Crystal & Symmetry & System & measured & Functional & Remark & Result \\
\hline
Heusler Pd$_2$HfAl & Fm$\bar{3}$m & - & - & HSE & - & formation enthalpy -0.9 eV atom⁻¹ \\
LaRu$_4$P$_{12}$ & Im$\bar{3}$ & - & - & AM05 & - & mean atomic volume 15 Å³ per atom \\
SrCu$_2$O$_2$ & I4$_1$/amd & - & optical gap = 3.34 eV (at an unstated temperature, by spectroscopic ellipsometry, on a polycrystal) & B3LYP & - & calculated electronic band gap 3.7 eV \\
CrOCl & Pmmn & - & - & rVV10 & - & effective isotropic shear modulus μ 32.2 GPa; polycrystalline elastic modulus E 79.1 GPa; ν$_{iso}$ 0.230; elastic stiffness constant C$_{11}$ 151 GPa; elastic stiffness constant C$_{12}$ 31.1 GPa; elastic stiffness constant C$_{13}$ 19.4 GPa \\
chalcopyrite CuGaS$_2$ & - & - & - & BEEF-vdW & - & elastic stiffness constant C$_{33}$ 98.2 GPa; elastic stiffness constant C$_{44}$ 46.9 GPa; elastic stiffness constant C$_{66}$ 48.5 GPa \\
CdI2-type VCl2 & P-3m1 & - & - & RPBE & it relaxed far from the starting structure & spin moment per V atom 2.42 μ_B \\
RbH2PO4 & I-42d & - & a = 7.58, c = 7.28 Å (H2_2 (KH2PO4 type)) & BLYP & - & lattice parameter along the a axis 7.796 Å; cell parameter along the c axis 7.486 Å \\
InSb$_2$Se$_4$Br & C2/m & on the r2SCAN+rVV10 structure & band gap = 1.35 eV (UV-vis diffuse reflectance) & r2SCANh & - & calculated electronic band gap 1.7 eV \\